{"compound": "MgCuZn2Se4", "space_group": "I-42m", "system": "+1% uniaxial strain along [100]", "method": "r2SCAN", "volume per atom [A^3/atom]": 23}
{"compound": "orthorhombic C6H15Cl3CuN2O", "space_group": "Pna21", "system": "under 0.5 GPa", "method": "rVV10", "lowest optical-branch frequency at the BZ center (negative for an imaginary mode) [cm-1]": 33.73}
{"compound": "monoclinic MoPtCo", "space_group": "P21/m", "method": "HSEsol", "total magnetic moment per atom [μB/atom]": 0.5}
{"compound": "Fe5Co2Ni", "space_group": "Cmm2", "system": "+2% uniaxial strain along [100]", "method": "LDA", "total magnetic moment per atom [μB/atom]": 2.0}
{"compound": "tetragonal CuAlS2", "space_group": "P42/m", "method": "HLE16", "hole conductivity effective mass (directional harmonic mean) [m₀]": 3.247, "expt.": "CuAlS2 (I-42d): hole mass 1.1 m_e (single crystal, heavy holes, topmost valence band V1, from exciton translation mass 1.0-1.3, exciton reflectivity analysis)"}
{"compound": "Ba2Sr2Zn", "space_group": "I4/mmm", "system": "+1.5% uniaxial strain along [100]", "method": "PBEsol", "density of states within about 0.2 eV of the Fermi energy [states/eV per atom]": 1.156, "E_strain [meV atom⁻¹]": 0.628, "σ (uniaxial, tension positive) [GPa]": 0.387}
{"compound": "FeMoF6", "space_group": "R-3", "system": "on the lattice of CuMoF6", "method": "AM05+U", "theoretical electronic band gap [eV]": 0.0}
{"compound": "monoclinic Ti4Mo3", "space_group": "Cm", "method": "PET-MAD-S 1.6 (machine-learned potential)", "volume per atom [A^3/atom]": 16}
{"compound": "cubic TaRuPt4", "space_group": "F-43m", "method": "PBEsol", "remark": "doubtful", "density of states within about 0.2 eV of the Fermi energy [states/eV per atom]": 0.709}
{"compound": "trigonal TiCo2Si6", "space_group": "P-3m1", "method": "PET-OMat-S (machine-learned potential)", "second-order elastic constant C44 [GPa]": 99.45, "Poisson's ratio (Voigt–Reuss–Hill average)": 0.304, "longitudinal wave velocity of the polycrystalline aggregate [km s⁻¹]": 7.164, "aggregate shear-wave velocity V_S [km s⁻¹]": 3.803, "θ_D^el [K]": 523.2}
{"compound": "monoclinic Hf2PtNiSi4", "space_group": "Pm", "method": "PET-OMat-S (machine-learned potential)", "lowest optical-branch frequency at the BZ center (negative for an imaginary mode) [cm-1]": 73.39}
{"compound": "NbPt3", "space_group": "I4/mmm", "system": "+1.2% biaxial strain in the (001) plane", "method": "PBEsol", "volume per atom [A^3/atom]": 15, "expt.": "unstrained NbPt3 (P21/m): volume 15.35 Å³/atom (diffraction)"}
{"compound": "orthorhombic Nb2WMo4", "space_group": "Fmm2", "method": "r2SCAN", "longest W bond length in the first coordination shell [angstrom]": 3.236}
{"compound": "beta-NaN3", "method": "PBEsol", "theoretical direct gap E_g,dir [eV]": 4.422}
{"compound": "tetragonal Ti2Co", "space_group": "I4/mmm", "system": "[110] axis strained uniaxially by +2.4%", "method": "HSE03", "volume per atom [A^3/atom]": 15, "expt.": "unstrained Ti2Co (Fd-3m): volume 12.70 Å³/atom (diffraction)"}
{"compound": "ScNi2TaO6", "space_group": "R3", "method": "AM05", "remark": "doubtful", "electron band mass [m₀]": 3.54}